{"formula": "magnesium acetylide (MgC2)", "sg": "P42/mnm", "case": "Au_{Mg} defect, 6.25% Au-doped", "xc": "DFT (LDA)", "net μ_spin per cell [μB]": 0.999, "maximum spin magnetic moment on a single atom [μB]": 0.394}
{"formula": "Al6Y", "sg": "P4/nbm", "case": "Sr_{Y} defect, 1 out of 4", "xc": "WC", "average DOS within approximately ±0.4 eV of the Fermi level [states/eV per atom]": 0.299}
{"formula": "PtRuO4 (010) surface", "sg": "P21/c", "case": "6.7 Å slab", "xc": "hybrid DFT (HSE06)", "remark": "doubtful: it includes the strain energy of another functional's geometry", "specific surface energy [J/m^2]": 2.1}
{"formula": "copper carbodiimide (CuCN2)", "sg": "Cmcm", "observed": "volume = 10.86 Å³/atom (diffraction)", "xc": "rev-vdW-DF2", "volume per atom [Å³ per atom]": 11}
{"formula": "Co2La (11-20) surface", "sg": "P6/mmm", "case": "3.9 Å slab", "xc": "DFT (r2SCAN)", "workfunction [eV]": 3.3}
{"formula": "In4Ga2As5Sb", "sg": "P2", "case": "Zn substituting for In, 1 in 8", "xc": "DFT (r2SCAN)", "substitution energy [eV]": 0.5}
{"formula": "Ga4InAg3Sr2", "sg": "P-4m2", "case": "neutral Va_{Ag} defect (5-fold site), supercell of 30 atoms", "xc": "r2SCAN+SOC", "average DOS within approximately ±0.4 eV of the Fermi level [states/eV per atom]": 0.455}
{"formula": "SnTiS3Se", "case": "neutral Va_{S} defect (site 2 of 3) in a sheet, 36-atom cell, chemical potentials of the pure elements", "xc": "DFT (r2SCAN)", "E_form [eV]": 0.4}
{"formula": "Sr2CuO3", "sg": "Immm", "case": "H substituting for O (next to 1 Cu), 1 in 15", "xc": "DFT (PBEsol)", "average DOS within approximately ±0.4 eV of the Fermi level [states/eV per atom]": 0.174}
{"formula": "CdRb2SbH (010) surface", "sg": "P21/m", "case": "9.4 Å slab", "xc": "hybrid DFT (HSE06)", "ionization potential [eV]": 3.2}
{"formula": "zirconium germanate (ZrGeO4)", "sg": "I41/a", "case": "Cu_{Ge} defect, 1 out of 4", "xc": "hybrid DFT (HSE06)", "calculated largest energy gap near the Fermi level [eV]": 3.754, "calculated HOMO-LUMO gap [eV]": 1.501, "net μ_spin per cell [μB]": 1, "maximum spin magnetic moment on a single atom [μB]": 0.303}
{"formula": "In3Pd2Mg2 (110) surface", "sg": "C2/m", "case": "7.8 Å slab", "xc": "hybrid DFT (HSE06)", "remark": "doubtful: the cells may differ in a second way, such as a distortion that only some of them made, so their differences needn't come from the stated change", "workfunction [eV]": 3.8}
{"formula": "Bi2Pd4Sr", "sg": "I4/mcm", "xc": "DFT (PBEsol)", "compression modulus [GPa]": 95}
{"formula": "Ni5Pd2Fe", "sg": "I4/mmm", "case": "neutral Va_{Ni} defect (next to 4 Fe and 8 Ni), 32-atom cell, chemical potentials of the pure elements", "xc": "hybrid DFT (HSE06)", "remark": "doubtful: it includes the strain energy of another functional's geometry", "E_form [eV]": 1.1}
{"formula": "AuRh2Zr2", "sg": "P4/mbm", "xc": "r2SCAN-L", "average DOS within approximately ±0.2 eV of the Fermi level [states/eV per atom]": 0.717}
{"formula": "Mn3Fe4", "sg": "R3m", "case": "Cr substituting for Fe (site 3 of 4), 25% Cr", "xc": "DFT (r2SCAN)", "remark": "not the ground state; doubtful: the cells may be in different spin or electronic states, so their differences needn't come from the stated change", "unit cell dimension a [Å]": 2.676, "unit-cell edge length c [Å]": 44.01, "average bond length at the dopant site (12 nearest neighbors) [Å]": 2.641, "lattice volume change on a per-atom basis [%]": 1.618}
{"formula": "CrLiSe2", "case": "slab model of the (11-20) surface, approx. thickness: 7 Å, orientation: {110} (parent cubic basis), substitution: K for outermost Li", "xc": "HSEsol", "maximum spin magnetic moment on a single atom [μB]": 3.256}
{"formula": "AgPbAsS3", "sg": "P21/c", "case": "(001) surface, 7.2 Å film", "xc": "vdW-DF-C09", "ionization potential [eV]": 5.1}
{"formula": "CrIr2Rh", "sg": "I-4m2", "xc": "DFT (PBEsol)", "C12 [GPa]": 239.8, "C13 [GPa]": 211.7, "C33 [GPa]": 549.9, "C44 [GPa]": 253.0, "maximum spin magnetic moment on a single atom [μB]": 1.308, "isotropic Poisson ratio (VRH)": 0.236}
{"formula": "IrV2Ti", "sg": "Ama2", "xc": "DFT (PBEsol)", "remark": "without LO-TO splitting", "highest Γ-point phonon frequency [cm^-1]": 366}
{"formula": "In2Ga2B4As5P3", "sg": "P1", "xc": "DFT (r2SCAN)", "remark": "doubtful: it includes the strain energy of another functional's geometry", "enthalpy of mixing ΔH_mix from the Cm end members InGaB2As4 and InGaB2P4 [meV per atom]": -1.741}
{"formula": "Pd2Li", "sg": "Fd-3m", "case": "neutral Pd_{Li} defect, 24-atom supercell, Li-rich conditions", "xc": "DFT (PBEsol)", "remark": "doubtful", "E_form [eV]": 1.7}
{"formula": "TiSc4Sb5 (001) surface", "sg": "I4/mmm", "case": "14.4 Å slab", "xc": "PBEsol+DMFT", "calculated electronic band gap [eV]": 0.0}
{"formula": "GaCsSe2", "sg": "C2", "case": "neutral Va_{Ga} defect (site 2 of 2), supercell of 32 atoms", "xc": "r2SCAN+rVV10", "net μ_spin per cell [μB]": 1, "maximum spin magnetic moment on a single atom [μB]": 0.168}
{"formula": "Ta2VFe3", "sg": "R-3m", "xc": "PBEsol+DMFT", "largest long-lived d-shell local moment in the paramagnetic state [μB]": 0.640, "largest unscreened (instantaneous) d-shell local moment [μB]": 1.907}
{"formula": "dihafnium sulfide (Hf2S)", "sg": "P63/mmc", "observed": "a = 3.377, c = 11.851 Å (powder, X-ray diffraction)", "xc": "DFT (r2SCAN)", "unit cell dimension a [Å]": 3.375, "unit-cell edge length c [Å]": 11.71}
{"formula": "Mo6WNb2 (100) surface", "sg": "C2/m", "case": "12.1 Å slab", "xc": "DFT (r2SCAN)", "average nearest-neighbor distance [Å]": 2.637, "slab thickness between the outermost nuclei [Å]": 11.08, "minimum interatomic distance [Å]": 2.502}
{"formula": "GaPtLaN", "sg": "P4/nmm", "case": "neutral Ga_{Pt} defect, 32-atom cell, chemical potentials of the pure elements", "xc": "TPSS", "remark": "doubtful: it includes the strain energy of another functional's geometry", "E_form [eV]": 0.9}
{"formula": "Ir2CaB2", "case": "slab model of the (010) surface, ~9 Å thick, outermost Ca replaced by Gd", "xc": "HSE12s", "calculated electronic band gap [eV]": 0.0}
{"formula": "M-gadolinium niobate", "case": "Ru_{Nb} defect, 1 out of 4", "xc": "DFT (r2SCAN)", "remark": "doubtful: a missing or small moment may come from starting with too little spin, or none", "net μ_spin per cell [μB]": 29}
{"formula": "B2 ruthenium aluminide", "case": "ruthenium-site vanadium, 1 out of 16", "xc": "PET-OMat-S (machine-learned potential)", "substitution energy [eV]": 0.6}
{"formula": "chalcopyrite cadmium tin phosphide", "sg": "I-42d", "case": "Bi_{P} defect, 1 out of 16", "observed": "CdSnP2 (chalcopyrite, I-42d): band gap = 1.16 eV (300 K, direct, undoped)", "xc": "hybrid DFT (HSE06)", "calculated largest energy gap near the Fermi level [eV]": 0.889, "calculated HOMO-LUMO gap [eV]": 0.889}